Calculated properties

We ran SevenNet-l3i5 (machine-learned potential) on tetragonal cesium superoxide (#139) ((001) plane strained biaxially by -1%) and found that its atomic volume is 24 Å^3/atom. In the lab, unstrained CsO2 (I4/mmm) shows a volume of 24.55 Å³/atom (diffraction).
When tetragonal Co$_6$MoTa (#123) ((001) plane strained biaxially by +1.5%) is calculated with MACE-MPA-0 (machine-learned potential), the atomic volume is 12 Å^3/atom.
We ran PBEsol on orthorhombic Al$_8$Cu$_3$Ni$_2$Co$_3$ (#25) (pressure: 5 GPa) and found that its atomic volume is 12 Å^3/atom.
When 6H-silicon carbide (#186) (initial space group P63mc) is calculated with GFN1-xTB (tight binding), the atomic volume is 11 Å^3/atom. Experiment gives SiC (P63mc) a volume of 10.36 Å³/atom (6-layer polytype, diffraction).